Calculated properties

We ran B3LYP on Al2S3 in R-3 and found that its calculated smallest direct gap is 3.843 eV. In the lab, Al2S3 (P61) shows a band gap of 4.1 eV.
We ran GW (G0W0 from PBE) on MoW3Se6Te2 in P3m1 and found that its calculated smallest direct gap is 1.513 eV.
When GaAlO3 in R-3c is calculated with DFT (r2SCAN), the calculated smallest direct gap is 3.743 eV. As measured, GaAlO3 (alloy, R-3c) has a band gap of 6.45 eV (film, XPS energy-loss onset).
When Ge3Si in R3m is calculated with hybrid DFT (HSE06), the calculated smallest direct gap is 0.871 eV.
We ran PBE0@PBE on cubic In2Ge2O7 (at 3 GPa) and found that its calculated smallest direct gap is 3.925 eV. Experiment gives In2Ge2O7 (C2/m) at ambient pressure a band gap of 4.43 eV.
We ran GW (G0W0 from PBEsol) on cubic ZnSe and found that its calculated smallest direct gap is 2.311 eV. Experimentally, ZnSe (F-43m) has a band gap of 2.67 eV (cubic, 300 K).
When wurtzite BP is calculated with GW (G0W0 from LDA), the calculated smallest direct gap is 3.625 eV. Experimentally, BP (F-43m) has a smallest direct gap of 4.25 eV (film, photo- and electroreflectance).
We ran DFT-LDA on InS in I4/mcm (+0.75% uniaxial strain along [001]) and found that its calculated smallest direct gap is 0.208 eV. Experiment gives unstrained InS (Pnnm) a smallest direct gap of 2.44 eV (single crystal, 300 K, optical measurements).
When TiSiC2 in R3m (+1.6% [0001] uniaxial strain, lateral dimensions fixed) is calculated with r²SCAN+D3(BJ)-ATM, the calculated smallest direct gap is 1.605 eV.
When PbCsBr3 in Amm2 is calculated with HSE06@PBE, the calculated smallest direct gap is 2.239 eV.
We ran DFT (r2SCAN) on FeSi-type RuSi in P2_13 and found that its calculated smallest direct gap is 0.400 eV. Experiment gives RuSi (P213) a band gap of 0.31 eV (activated resistivity).
When Sr2BaO3 in P-3m1 (uniaxially strained by -1% along [0001]) is calculated with AM05, the calculated smallest direct gap is 2.739 eV.
When a two-dimensional structure of HfSe2 (uniaxial strain εyy = +2.4%, y in-plane and ⊥ shortest lattice vector) is calculated with DFT-LDA, the calculated smallest direct gap is 1.117 eV.
When Sn2La2O7 pyrochlore (biaxial ε∥ = -4.5%, (001) plane) is calculated with PBE0@PBE, the calculated smallest direct gap is 5.331 eV. In experiments on unstrained Sn2La2O7 (cubic, Fd-3m), the optical gap is 3.93 eV (hydrothermal powder, 13 nm crystallites, from absorption edge, UV-vis diffuse reflectance).
We ran HSE03 on YScInN3 in I4mm (+2% biaxial strain in the (100) plane) and found that its calculated smallest direct gap is 1.474 eV.
When BiNaS2 in R-3m (biaxial ε∥ = +1.6%, (0001) plane) is calculated with HSE06@PBE, the calculated smallest direct gap is 2.172 eV. In experiments on BiNaS2 (alloy, Fm-3m), the band gap is 1.4 eV (nanostructure, optical absorption).
When ZnMgO2 in R-3m (+2.4% biaxial strain in (0001), no Poisson relaxation) is calculated with optB88-vdW, the calculated smallest direct gap is 2.601 eV. As measured, ZnMgO2 (alloy, P63mc) has a band gap of 4.5 eV (film).
We ran GW (G0W0 from PBEsol) on Ir3CoHf4Sb4 in P-43m and found that its calculated smallest direct gap is 1.751 eV.
We ran PBE0@PBE on alpha-AlCaF5 and found that its calculated smallest direct gap is 10.18 eV.
When MoWSe2Te2 in P-6m2 (biaxial ε∥ = +2.4%, (0001) plane) is calculated with HSE06@PBE (remark: doubtful: the step to a band edge, which was taken from another method's bands, may not hold here), the calculated smallest direct gap is 0.787 eV.
We ran hybrid DFT (HSE06) on shandite-type SnInCo3S2 (remark: doubtful: the step to a band edge, which was taken from another method's bands, may not hold here) and found that its calculated smallest direct gap is 1.007 eV.
We ran DFT (PBE) on Ga3ScN4 in P-6m2 (at 6 GPa) and found that its calculated smallest direct gap is 1.178 eV.
When SnSe2 in P-3m1 (at the lattice parameters of SnS2) is calculated with hybrid DFT (HSE06), the calculated smallest direct gap is 1.845 eV. Experiment gives unstrained SnSe2 (CdI2 type (C6), P-3m1) a smallest direct gap of 1.62 eV (direct transition, optical absorption).
We ran PBEsol0 on VNbZnCdO7 in P1 (-3% biaxial strain in (001), no Poisson relaxation) and found that its calculated smallest direct gap is 5.141 eV.
When Ga4P3As in Pm is calculated with DFT (r2SCAN), the calculated smallest direct gap is 1.485 eV.
We ran HSE06@PBE on GeSiO4 in Cmmm and found that its calculated smallest direct gap is 5.047 eV.
When GeSi2 in P3m1 is calculated with DFT-LDA, the calculated smallest direct gap is 1.014 eV.
We ran WC on MgCd5S3Te3 in Pm (+3.6% biaxial strain in the (001) plane, other dimensions held) and found that its calculated smallest direct gap is 0.490 eV.
When pyrite-type RuS2 (initially in the pyrite phase) is calculated with GW (G0W0 from PBE), the calculated smallest direct gap is 0.893 eV. As measured, it has a smallest direct gap of 1.85 eV.
When MoWO6 in P2_1 (biaxial ε∥ = +0.8%, (001) plane) is calculated with PBE0@PBE, the calculated smallest direct gap is 3.463 eV.
When Sn4S7Se in R3m is calculated with HSE06@PBE, the calculated smallest direct gap is 1.659 eV.
We ran DFT (r2SCAN) on In2GaAlO6 in R3 and found that its calculated smallest direct gap is 2.991 eV.